* cubic SrF2 (Fm-3m), +0.5% biaxial strain in the (001) plane: PBE+D3(BJ) V/N 16.6 A^3/atom [measured: unstrained SrF2 (Fm-3m): volume = 16.26 Å³/atom (diffraction)]
* NaTa₂O₅ (Cmmm): PBEsol V/N 12.1 A^3/atom
* Ga₂PAs (P3m1), +0.8% biaxial strain in the (0001) plane: HSE06@PBE calculated minimum direct energy gap 1.480 eV [measured: GaP0.5As0.5 (alloy, F-43m): smallest direct gap = 2.04 eV (polycrystal, 1e+17 carriers per cm³, 300 K, electroreflectance)]
* antimony tritelluride (R3̄m): PBE+D3(BJ) unit-cell edge length a 4.272 Å, unit-cell parameter c 29.87 Å, ρ 6.609 g/cm^3, average distance from each atom to its closest neighbor 3.034 Å [measured: a = 4.26 Å (rhombohedral tetradymite type), density = 6.57 g/cm³]
* Al3N2P (P3m1): PBEsol V/N 13.2 A^3/atom
* AgPbCrF₆ (P3̄1c): r2SCAN largest atomic spin magnetic moment 2.880 μB
* Au₂BiAsO₈ (C2), +3% uniaxial strain along [100]: PBE unit-cell edge length a 8.720 Å, cell parameter along the b axis 7.064 Å, unit-cell parameter c 6.723 Å, ρ 6.481 g/cm^3, average distance from each atom to its closest neighbor 1.924 Å, shortest center-to-vertex distance in the As coordination polyhedron 1.790 Å
* HfZrSi₂O₈ (Pmm2): PBEsol V/N 9.5 A^3/atom
* EuIn2As2 (P63/mmc), +2% uniaxial strain along [1-100]: PBEsol calculated energy band gap 0.00 eV [measured: EuIn2As2 (P63/mmc): band gap = 0.1 eV (doped, infrared interband onset)]
* zinc-blende ZnS (F-43m), +0.8% uniaxial strain along [001]: GW (G₀W₀@PBE) calculated energy band gap 3.10 eV [measured: unstrained ZnS (sphalerite, F-43m): band gap = 3.54 eV (298 K)]
* FeCoF₄ (Cmmm), -1.6% uniaxial strain along [010]: vdW-DF-C09 magnetization M 0.24 Bohr magnetons per atom
* palladium(II) sulfide (P6₃/mmc): LDA mean density of states in a window of roughly ±0.2 eV centred on E_F 0.506 states/eV per atom, avg. Fermi velocity v_F 3.713 10⁵ m/s